Simulation summary

When LiB4N4 [C2/m] is calculated with r²SCAN+rVV10, the net magnetic moment μ is 0.00 μB/atom.
When Al4BeSbAs3Te [Cm] is calculated with r2SCAN meta-GGA, the volume is 24.1 Å³ per atom.
We ran r²SCAN+rVV10 on ordered Cs0.5K0.5Se [Pmmn] and found that its volume is 41.0 Å³ per atom.
We ran HSE06 hybrid DFT on Al4Be3O9 [P1] and found that its volume is 8.1 Å³ per atom.
When Pt3Pd3Na2GeSi3 [Cm] is calculated with r2SCAN meta-GGA, the formation energy from the elements is -0.65 eV per atom.
When Mo3W3Zr4Si2 [P-6m2] is calculated with r2SCAN meta-GGA, the net magnetic moment μ is 0.00 μB/atom.
When Ba4Mn2O7 [Cmce] is calculated with r2SCAN meta-GGA, the B_0 is 96 GPa.
When ilmenite-type KSbO3 is calculated with r²SCAN+rVV10, the formation energy from the elements is -1.83 eV per atom.
We ran r2SCAN meta-GGA on the (210) surface plane of GaAsO4 [P-421m] and found that its surface energy σ is 1.09 J m-2.
When Sr2Si5N8 [Pmn21] is calculated with PBEsol ΔSCF, scaled to measurement, the lowest Ce³⁺ 4f–5d absorption energy is 2.89 eV and the Ce³⁺ 5d–4f emission energy is 2.54 eV.
When the (010) surface plane of wolframite-type MoNiO4 (slab: large) is calculated with the study of adsorption in HSE06+D4 (starting from r²SCAN+rVV10's structures), the HSE06-D4 adsorption energy of CO is -0.60 eV.
We ran r2SCAN meta-GGA on the (100) surface plane of orthorhombic HfSrO3 [Pnma] and found that its surface energy σ is 1.45 J m-2.
We ran DD-r²SCANH on AlLiO2 [Fd-3m] and found that its DD-r²SCANH direct–fundamental gap difference E_g,dir − E_g is 0.03 eV.
We ran r2SCAN meta-GGA on Al2HgSiO6 [C2] and found that its shear modulus μ is 69 GPa and its Young's modulus E is 178 GPa.
We ran r²SCAN+rVV10 on PdNb2Se6 [P21/c] and found that its sliding barrier ΔE_slide is 1.25 meV Å⁻² and its sliding barrier ΔE_slide (larger value if there are two inequivalent gaps) is 1.25 meV Å⁻².
We ran r2SCAN meta-GGA on Zr3Y4O12 [P-1] and found that its net magnetic moment μ is 0.00 μB/atom.
We ran r²SCAN+rVV10 on AlIn2LiSb2Te2 [P-4m2] and found that its net magnetic moment μ is 0.00 μB/atom.
When SrPt4P6 [C2/c] is calculated with r2SCAN meta-GGA, the net magnetic moment μ is 0.00 μB/atom.
We ran HSE06 hybrid DFT on Sr3Cu2Sc2O5Te2 [I4/mmm] and found that its theoretical band-gap energy is 2.78 eV.
When As2S3 [I213] is calculated with r²SCAN+rVV10, the closest approach in energy of the next band to the lowest conduction band in the vicinity of the CBM is 0.00 eV, the lightest principal electron mass is 1.40 mₑ, the maximum directional electron effective mass is 1.40 mₑ, the splitting between the spin-up and spin-down conduction band minima is 0.00 eV, the vertical energy gap from the conduction band edge to the next band up is 0.15 eV and the smallest separation ΔE_min to the next band for near-edge hole states is 0.00 eV.
We ran r2SCAN meta-GGA on TaNi4Pb [P4/nmm] and found that its calculated density is 11.28 g/cm3, its energy relative to competing phases is 36 meV per atom, its atomisation energy per atom is 5.09 eV per atom and its density of states at the Fermi energy is 0.34 per eV per atom.
When Al8PaLaC8 [P-1] is calculated with RPBE, the RPBE adsorption energy of C is 1.87 eV.
We ran r²SCAN+rVV10 on Sr2TlCl5 [P21/c] and found that its formation energy from the elements is -2.51 eV per atom.
We ran r2SCAN meta-GGA on Hf2W2AlC3 [P63/mmc] and found that its volume is 12.8 Å³ per atom.
We ran r2SCAN meta-GGA on garnet Y3Li3Te2O12 and found that its B_0 is 133 GPa.
We ran r2SCAN meta-GGA on Sc2Si [Pnma] and found that its calculated density is 3.20 g/cm3, its energy relative to competing phases is 58 meV per atom, its atomisation energy per atom is 4.90 eV per atom and its density of states at the Fermi energy is 0.46 per eV per atom.
We ran r2SCAN meta-GGA on VB3 [C2/m] and found that its formation energy from the elements is -0.51 eV per atom.
We ran HSE06 hybrid DFT on AlGe2VO8 [Cmmm] and found that its theoretical band-gap energy is 2.27 eV.
We ran r2SCAN meta-GGA on the (131) surface plane of Mg2Na3SbO6 [C2/m] (remark: on (131), nearest to Na and O) and found that its r2SCAN final-state (FS) energy of H2 split into neighbouring adsorbates is 0.26 eV.
We ran r2SCAN meta-GGA on the (0001) surface of MoRu7 [P-6m2] and found that its surface energy σ is 2.73 J m-2.
When Mn3Mg10O16 [C2/m] is calculated with r²SCAN+U, the theoretical minimum direct energy gap is 1.87 eV.
When Zr32BC24N7 [P4/mmm] is calculated with r2SCAN meta-GGA, the formation energy from the elements is -1.24 eV per atom.